RPBE gives CdCoO2 in P-4m2 (remark: not the ground state) an average volume per atom of 14.7 Å^3/atom.
PET-OMat-S (machine-learned potential) predicts that C2MoW in P6_3/mmc ((0001) biaxial strain, ε = -1.5%) has an average volume per atom of 10.3 Å^3/atom.
Experiment gives CdSe (P63mc) a volume of 28.05 Å³/atom (diffraction). PET-OMAD-S+D3(BJ) (machine-learned potential) predicts that zinc-blende CdSe in F-43m has an average volume per atom of 27.3 Å^3/atom.
DFT-PBEsol predicts that AuCuSn2 in Imm2 (-0.5% uniaxial strain along [010]) has an average volume per atom of 20.4 Å^3/atom.
Experimentally, Cd (P63/mmc) has a volume of 21.59 Å³/atom (diffraction). DFT-r2SCAN gives body-centered cubic Cd an average volume per atom of 22.1 Å^3/atom.
MACE-MPA-0 (machine-learned potential) gives Fe2GaMn in I4/mmm ((001) biaxial strain, ε = +0.75%) an average volume per atom of 12.0 Å^3/atom.
DFT-PBEsol predicts that Ti4Cu5Ni in P4/mmm has an average volume per atom of 13.4 Å^3/atom.
Measurements on MnO2 (P42/mnm) find a volume of 9.26 Å³/atom (diffraction). DFT-PBE predicts that MnO2 in Fm-3m has an average volume per atom of 9.1 Å^3/atom.
In experiments on Pd (Fm-3m), the volume is 14.71 Å³/atom (diffraction). DFT-r2SCAN predicts that Pd in Fm-3m has an average volume per atom of 15.0 Å^3/atom.
EAM (force field) gives Ag3Al8Cu in C222 ((001) biaxial strain, ε = +1.6%) an average volume per atom of 18.0 Å^3/atom.
DFT-PBE gives 2H-AlP an average volume per atom of 20.9 Å^3/atom.
SevenNet-0 (machine-learned potential) predicts that As2Cl12Cs4Ni in R-3m has an average volume per atom of 31.3 Å^3/atom.
DFT (LDA) predicts that AlB3N4 in P-4m2 ((110) biaxial strain, ε = -1.5%) has an average volume per atom of 6.6 Å^3/atom.
PET-OMat-S (machine-learned potential) gives GdO2 in Fm-3m (at a pressure of 4 GPa) an average volume per atom of 13.3 Å^3/atom.
When Ag (Fm-3m) is measured, the volume is 17.06 Å³/atom (diffraction). DFT-PBE predicts that fcc Ag has an average volume per atom of 17.8 Å^3/atom.
rev-vdW-DF2 gives L10 CoNi in P4/mmm an average volume per atom of 10.6 Å^3/atom.